We ran DD-RSH-CAM+SOC on Y2BiSbSe6 (space group Pm) and found that its calculated smallest direct gap is 1.161 eV.
When CdAu2SiS4 (space group Pmn2_1, No. 31) (same cell size and shape as Au2ZnSiS4) is calculated with DD-PBE0+SOC, the calculated smallest direct gap is 2.534 eV.
We ran HSE06 on ordered Al1.5Ga0.5SiO5 (space group Pnn2, No. 34) and found that its calculated smallest direct gap is 6.414 eV.
We ran HSE06 on InScGe2O7 (space group C2) and found that its calculated smallest direct gap is 4.809 eV.
When PbSr3O4 (space group Amm2, No. 38) (+4.5% biaxial strain parallel to (100)) is calculated with HISS, the calculated smallest direct gap is 3.186 eV.
When ordered BeSn0.5Si0.5As2 (space group I-4, No. 82) (-1.6% biaxial strain parallel to (110)) is calculated with HSE06, the calculated smallest direct gap is 1.403 eV, the energy relative to the unstrained cell is 5.875 meV/atom and the mean in-plane stress, positive in tension is -2.931 GPa.
We ran HSE06 on Al4GaInN3P3 (space group Cm, No. 8) (+1.5% [100] uniaxial strain) and found that its calculated smallest direct gap is 1.091 eV, its energy relative to the unstrained cell is 1.882 meV/atom and its uniaxial stress, positive in tension is 2.562 GPa.
When LaBa2AsO6 (space group Fm-3m, No. 225) is calculated with HSE06, the calculated smallest direct gap is 5.680 eV.
We ran AM05 on B4P3Sb (space group Amm2, No. 38) (+1.5% axial strain along [001] at fixed cross-section) and found that its calculated smallest direct gap is 0.618 eV.
We ran DD-RSH-CAM on AuAlI4 (space group I-4) and found that its calculated smallest direct gap is 4.457 eV.
We ran r²SCAN+rVV10 on ordered MgS0.2Se0.8 (space group Immm, No. 71) (+3.6% axial strain along [010] at fixed cross-section) and found that its calculated smallest direct gap is 2.535 eV.
We ran r²SCAN+SOC on PbO (space group P6_3/mmc, No. 194) and found that its calculated smallest direct gap is 0.261 eV. When PbO (P4/nmm) is measured, the smallest direct gap is 2.84 eV (300 K, optical absorption).
When RhZnScO4 (space group Imma, No. 74) (under biaxial strain of +1.5% in the (100) plane, other dimensions fixed) is calculated with evGW0@r²SCAN, the calculated smallest direct gap is 2.379 eV.
We ran CAM-B3LYP on 2H β-GaSe (-0.75% [1-100] uniaxial strain) and found that its calculated smallest direct gap is 4.438 eV. Experiment gives unstrained GaSe (P63/mmc) a smallest direct gap of 1.97 eV (powder, diffuse reflectance).
We ran SCAN0 on NbYSr2O6 (space group C2/m, No. 12) (same cell size and shape as Sr2ScNbO6) and found that its calculated smallest direct gap is 6.246 eV. In the lab, unstrained NbYSr2O6 (P21/c) shows a band gap of 3.9 eV (powder, diffuse reflectance).
We ran RS-DDH on MgBe3SeTe3 (space group R3m, No. 160) (-2.4% [0001] uniaxial strain) and found that its calculated smallest direct gap is 2.720 eV.
We ran GW (G0W0 from r²SCAN) on SrTe (space group P63/mmc) (-2.4% uniaxial strain along [11-20]) and found that its calculated smallest direct gap is 3.355 eV. Experimentally, unstrained SrTe (Fm-3m) has a smallest direct gap of 3.6 eV (optical spectroscopy).
When SiH3Br (space group Cmc2_1, No. 36) (at a pressure of 4 GPa) is calculated with evGW@r²SCAN, the calculated smallest direct gap is 7.750 eV.
When RuLaNaH6 (space group F-43m, No. 216) is calculated with HSE06, the calculated smallest direct gap is 3.878 eV.
When NaF3 (space group R-3m, No. 166) is calculated with HSE06, the calculated smallest direct gap is 4.659 eV.
We ran TM on TiSi2C3 (space group P3m1, No. 156) (-3% [0001] uniaxial strain) and found that its calculated smallest direct gap is 1.374 eV.
We ran HSE06 on ordered SrCaMgAs0.5P1.5 (space group Cm, No. 8) (shear strain of +2.25% between the [001] and [010] directions) and found that its calculated smallest direct gap is 2.044 eV, its energy relative to the unstrained cell is 1.568 meV/atom and its shear stress is 0.884 GPa.
We ran HSE06 on ZrMgN2 (space group I4_1/amd, No. 141) (-2% biaxial strain parallel to (001)) and found that its calculated smallest direct gap is 1.693 eV.
We ran LDA on 4H-SiC (space group P63mc) (+0.5% biaxial strain in the (10-10) plane) and found that its calculated smallest direct gap is 3.288 eV. When unstrained SiC (cubic, F-43m) is measured, the smallest direct gap is 6.0 eV (300 K).
When KLi2F3 (space group Immm) (-1.6% biaxial strain in the (010) plane) is calculated with LDA, the calculated smallest direct gap is 7.011 eV.
We ran LDA on AlBN2 (space group R3m, No. 160) (at a pressure of 1.5 GPa) and found that its calculated smallest direct gap is 3.947 eV.
We ran TASK on Cs2FCl (space group R-3m, No. 166) and found that its calculated smallest direct gap is 7.981 eV.
We ran GW (G0W0 from r²SCAN) on HfSn4S4Se6 (space group P3m1, No. 156) (same cell size and shape as Sn4GeS4Se6) and found that its calculated smallest direct gap is 1.849 eV.
We ran SCAN on BaYNO (space group P4/mmm) and found that its calculated smallest direct gap is 0.308 eV.
We ran r²SCAN on Mg3BN3 (space group P4/mmm, No. 123) (+0.8% biaxial strain parallel to (001)) and found that its calculated smallest direct gap is 0.775 eV.
We ran r²SCAN50 on ordered InSe0.25S0.75 (space group Cm, No. 8) and found that its calculated smallest direct gap is 3.695 eV.
When PdP2 (space group C2/c) (-1.6% uniaxial strain along [001]) is calculated with GLLB-SC, the calculated smallest direct gap is 1.225 eV.